Simulation summary

In experiments on GeO2 (P3121), the volume is 13.53 Å³/atom (diffraction). r²SCAN+D4 predicts that α-quartz germanium dioxide (space group P3_121, trigonal) has a volume per atom of 13.3 Å³/atom.
r²SCAN predicts that β-NbPt3 has a cohesive energy of 6.59 eV/atom.